Compound  Space group  Case  experiment  Method  Remark  Result
β-CK2O3  -  -  -  PBE  -  electron band mass 0.60 m_e
Mn3OsSc11  Fm-3m  -  -  PBE  -  average volume per atom 20.5 Å^3/atom
NbO5V  Pnma  (001) in-plane biaxial strain of +3.6%  -  PBEsol  -  largest V–ligand distance in the first coordination shell 1.776 Å; strain along the (001) plane normal -4.354 %
Al2Se2Te  R-3m  -  -  vdW-DF  -  mean density of states in a window of roughly ±0.2 eV centred on EF 0.186 states/eV per atom
AuLi2Sb  F-43m  -  -  PET-MAD-S 1.6 (machine-learned potential)  without LO-TO splitting  highest phonon wavenumber at q = 0 (without LO–TO splitting) 303 cm^-1
NaO  Immm  (010) biaxial strain, ε∥ = -3.6%, ε⊥ = 0  -  GW (G0W0 from PBE)  -  calculated direct band gap 5.456 eV
Al2SeS  P-6m2  -  -  GW (G0W0 from PBE)  -  calculated VBM–CBM gap 2.18 eV
N3NbTaTi  Imm2  under uniaxial strain of +1% in the [010] direction  -  r2SCAN  -  largest Ti–ligand distance in the first coordination shell 2.200 Å; mean ε_trans -0.210 %
hexagonal SnTi3  -  -  a = 5.916, c = 4.764 Å (D0_19, Ni3Sn type), density = 6 g/cm³  PBEsol  -  lattice constant a 5.838 Å; unit-cell parameter c 4.700 Å; ρ 6.281 g/cm³; nearest-neighbor distance averaged over all atoms 2.881 Å
CaF2Na2O  P4/mmm  +1% [001] uniaxial strain, lateral dimensions fixed  -  PBE+D3  -  calculated VBM–CBM gap 2.20 eV
TaTe2  P63/mmc  -  -  PBEsol  doubtful: it includes the strain energy of another functional's geometry  enthalpy of formation -0.35 eV/atom
WSSe  P-3m1  +2.4% biaxial strain in the (0001) plane  -  GFN1-xTB (tight binding)  -  strain energy per atom 13.43 meV per atom; mean in-plane normal stress in the tension-positive convention 4.813 GPa
Se6Sn2V  -  2D slab  -  r2SCAN  -  mean density of states in a window of roughly ±0.2 eV centred on EF 0.368 states/eV per atom; spin polarization near the Fermi level 71.98 %; largest local magnetic moment (spin contribution) 1.335 μ_B
ordered Si2.5Ge0.5P4  Pm  (010) in-plane biaxial strain of +1.5%  -  PBE  -  calculated VBM–CBM gap 0.00 eV
CaMn2Sb2  P-3m1  -2.4% biaxial strain in the (0001) plane, other dimensions held  CaMn2Sb2 (P-3m1): ordered moment = 3.38 μB (for Mn, by neutron diffraction, on a powder, where another study found 2.8 μB)  PBEsol  -  largest local magnetic moment (spin contribution) 3.523 μ_B; strain energy per atom 9.999 meV per atom; mean in-plane normal stress in the tension-positive convention -2.659 GPa
NbO6Pb2Sn  P4/mmm  -  -  PBEsol  -  average volume per atom 13.5 Å^3/atom
Cl2Ti  P-3m1  -  -  LDA  -  average volume per atom 17.8 Å^3/atom
ordered CuInS1.5Se0.5  C2  (001) biaxial strain, ε∥ = -1.5%, ε⊥ = 0  CuInS1.5Se0.5 (alloy, I-42d): band gap = 1.33 eV (film, 295 K, optical transmission)  PBEsol+D3  doubtful: the gap is so narrow that the bands may be crossed or inverted  calculated VBM–CBM gap 0.05 eV
cuprite (Cu2O)  -  under uniaxial strain of +1.5% in the [111] direction  unstrained Cu2O (cuprite, Pn-3m): highest zone-centre phonon = 605 cm⁻¹ (single crystal, infrared reflectance with Kramers-Kronig transformation)  PET-MAD-S 1.6 (machine-learned potential)  without LO-TO splitting  highest phonon wavenumber at q = 0 (without LO–TO splitting) 663 cm^-1
ScTe2Y  R-3m  -  -  PBEsol  -  enthalpy of formation -1.26 eV/atom
CrSi4W  Cmmm  -  -  LDA  -  largest Si–ligand distance in the first coordination shell 2.589 Å
B2 AuY  Pm-3m  -  -  PBE  -  elastic tensor component C44 33.52 GPa; VRH Poisson's ratio 0.330; speed of sound (longitudinal, polycrystalline) 3.564 km/s; transverse sound velocity vt of the polycrystalline aggregate 1.794 km/s; Debye temperature from elastic constants 209.3 K
CHfTiW  P-6m2  -  -  PW91  -  enthalpy of formation -0.22 eV/atom
CdCrO4  I41/amd  -  CdCrO4 (Cmcm): volume = 14.29 Å³/atom (diffraction)  RPBE  -  average volume per atom 14.2 Å^3/atom
CrPt3Si4  R3  -  -  PET-OMat-S (machine-learned potential)  -  elastic tensor component C44 54.63 GPa
Nb2O6PbTa  Amm2  -  -  LDA  -  mean density of states in a window of roughly ±0.2 eV centred on EF 0.273 states/eV per atom
La7Pt3  P63mc  -  -  optB86b-vdW  doubtful: it includes the strain energy of another functional's geometry  enthalpy of formation -0.77 eV/atom
bcc Ni  -  under 5 GPa  Ni (Fm-3m) at ambient pressure: volume = 10.94 Å³/atom (diffraction)  LDA  -  average volume per atom 9.9 Å^3/atom
ordered InAs0.5Sb0.5  P3m1  -  -  r2SCAN+D4  -  average volume per atom 31.5 Å^3/atom
BrCd4PTe2  Pmm2  under uniaxial strain of +1.6% in the [100] direction  -  HSE03  -  calculated direct band gap 0.941 eV
Mg2PbSeTe2  Cm  constrained to the PbCd2SeTe2 lattice  -  HSE06@PBE  -  calculated direct band gap 2.103 eV
S2Sn  -  2D slab, biaxial strain ε∥ = +0.75%  -  PET-OMat-S (machine-learned potential)  -  lowest optical phonon frequency at Γ (imaginary shown as negative) 186.5 cm^-1